DFT results

[r²SCAN linear response] CsCoFeO4 in I-4, transition: Curie: Weiss constant θ from linear-response Jij = -2230 K, magnon bandwidth from linear-response theory = 305 meV
[r²SCAN+U] K2Fe2Sn3O10 in R3: volume = 13.5 Å3/atom
[DFT-HSE06] Ag2TeS3 in Cmc2_1: calculated direct band gap = 2.20 eV
[DFT-PBE] K2PtO3 in C2/m: density = 6.08 g/cm3, formation energy ΔEcp relative to the most competing phases = 68 meV/atom, E_coh = 3.73 eV/atom
[DFT-r2SCAN] inverse perovskite La3InN: K0 = 70 GPa
[r²SCAN+U] ZnZrF6 in R-3: E_form = -3.50 eV/atom
[DFT-HSE06] BiSeCl in Pnma: calculated direct band gap = 2.43 eV
[r²SCAN+rVV10] Hg2Cd5S6Cl2 in Imm2: volume = 26.0 Å3/atom
[DFT-r2SCAN] EuRu2As2 in I4/mmm: highest magnetic moment on any atom = 6.82 Bohr magnetons, magnetization = 0.86 T, abs(P(EF)) = 32 %, magnetic energy difference ΔE = E_other − EFM (lowest-energy other order) = 10 meV per magnetic atom [measured: saturation moment per atom 1.352 μB (polycrystal, 2 K, SQUID magnetometry in 10 kOe)]
[r²SCAN+rVV10] NiTa2SeS4 in Cmcm: density = 6.48 g/cm3, formation energy ΔEcp relative to the most competing phases = 18 meV/atom, E_coh = 5.59 eV/atom
[DFT-r2SCAN] Mg3Cr2N6 in P1: density = 3.02 g/cm3, formation energy ΔEcp relative to the most competing phases = 224 meV/atom, E_coh = 4.29 eV/atom
[DFT-PBEsol] PbPdO3 in Fd-3m: calculated Eg = 0.00 eV